Computed values

With MS-PBEl, we obtain for HfMoCo4 (space group F-43m) a volume of 12 Å³ per atom.
When BeSO4 (I-4) at ambient pressure is measured, the volume is 11.59 Å³/atom (diffraction). Calculations on BeSO4 (space group I-4) (at 4.5 GPa) with PBEsol yield a volume of 10 Å³ per atom.
As measured, CaLu2O4 (Pnma) has a volume of 13.29 Å³/atom (diffraction). With PBEsol, we obtain for CaLu2O4 (space group Cmcm, orthorhombic) a volume of 13 Å³ per atom.
With PET-OMat-S (machine-learned potential), we obtain for B4 magnesium selenide a volume of 27 Å³ per atom.
Calculations on Ag2CuBiO4 (space group P1, triclinic) with PBEsol yield a volume of 15 Å³ per atom.
With HSE06, we obtain for TeSe3O (space group P1, triclinic) (under biaxial strain of -1% in the (010) plane) a volume of 29 Å³ per atom.
With LDA, we obtain for Ca2MgPd2 (space group Immm, orthorhombic) (under biaxial strain of +1.6% in the (001) plane) a volume of 21 Å³ per atom.
With rVV10, we obtain for WSTe (space group R3m) (+2% biaxial strain in the (0001) plane) a volume of 23 Å³ per atom.
Calculations on Mo4AlGeC2 (space group P-6m2) with r2SCAN yield a volume of 13 Å³ per atom.
Calculations on Pt5S3Se5Te2 (space group P3m1, trigonal) with BEEF-vdW yield a volume of 23 Å³ per atom.
Calculations on Zr2PtPdAl2 (space group P-6m2, hexagonal) with mBEEF yield a volume of 17 Å³ per atom.
With HISS, we obtain for CePdP (space group P63/mmc, hexagonal) a volume of 20 Å³ per atom.
With HSE06, we obtain for half-Heusler CuMgBi a volume of 22 Å³ per atom.
When unstrained NiSe2 (Pa-3) is measured, the volume is 17.65 Å³/atom (diffraction). Calculations on NiSe2 (space group P-3m1) (+2.4% biaxial strain in the (0001) plane) with HSE06+D3(BJ) yield a volume of 17 Å³ per atom.
With r2SCAN, we obtain for Ga2AlN2P (space group Imm2, orthorhombic) (under biaxial strain of +0.8% in the (001) plane) a volume of 14 Å³ per atom.
In the lab, C (R-3m) shows a volume of 8.74 Å³/atom (diffraction). With r2SCAN+rVV10, we obtain for rhombohedral graphite (C) (space group R-3m) a volume of 9 Å³ per atom.